holmium monosulfide in Fm-3m was studied in revPBE, where its magnetic moment equals 1.74 μB/atom.
Within MACE-MPA-0 (machine-learned potential), Ca$_3$CdC$_4$O$_{12}$ in P-1 is found to have an elastic Debye temperature of 444.9 K.
Within r2SCAN meta-GGA, a 2D sheet of molybdenum(IV) telluride is found to have an ionization potential of 5.05 eV.
an InGaAlAs$_3$(11-20) slab in P3m1 (slab thickness = 6.2 Å) was studied in PBE+D3(BJ) (remark: doubtful: it includes the strain energy of another functional's geometry), where its surface energy equals 0.80 J/m2.
Experiment gives Mg0.5Zn0.5O (alloy, P63mc) a band gap of 4.5 eV (film). A neutral zinc antisite on the magnesium site (ZnMg) in ordered Mg$_{0.5}$Zn$_{0.5}$O in P-6m2 (supercell size: 32 atoms) was studied in HSE06 hybrid DFT, where its computed widest gap near the Fermi level equals 2.926 eV and its computed gap between filled and empty levels equals 2.926 eV.
Iron replacing molybdenum (FeMo) (site 3 of 3) in Ti$_3$Mo$_3$Al$_2$C$_4$ in P3m1 (site fraction 1/12) was studied in SevenNet-0 (machine-learned potential), where its substitution energy equals 0.59 eV.
Within DFT (PBE), a Mg$_2$HgZn$_2$Te$_5$(11-20) slab in R3m (slab thickness = 4.5 Å) is found to have an ionization potential of 5.55 eV.
Within DFT (PBE), the (110) surface of Ti2TaWN2 in P4mm (6.5 Å film) is found to have a work function of 3.68 eV.
Within r2SCAN meta-GGA, chlorine replacing tellurium (ClTe) (next to 2 Mn and 2 Zn) in MnZn$_2$Te$_3$ in Cm (site fraction 1/18) (remark: doubtful: it includes the strain energy of another functional's geometry) is found to have a substitution energy of 0.59 eV.
Within r2SCAN+D3(BJ), a sheet of GeAsSe in Pnna (1 layer) is found to have an electron affinity of 3.67 eV.
Within PET-MAD-S 1.6 (machine-learned potential), SnPbSi$_2$Ge$_4$ in Pm is found to have a volume of 25.7 Å³/atom.
Within HSE06 hybrid DFT, GeSb$_2$Se$_2$Te$_2$ in R3m is found to have a computed widest gap near the Fermi level of 0.701 eV and a computed gap between filled and empty levels of 0.701 eV.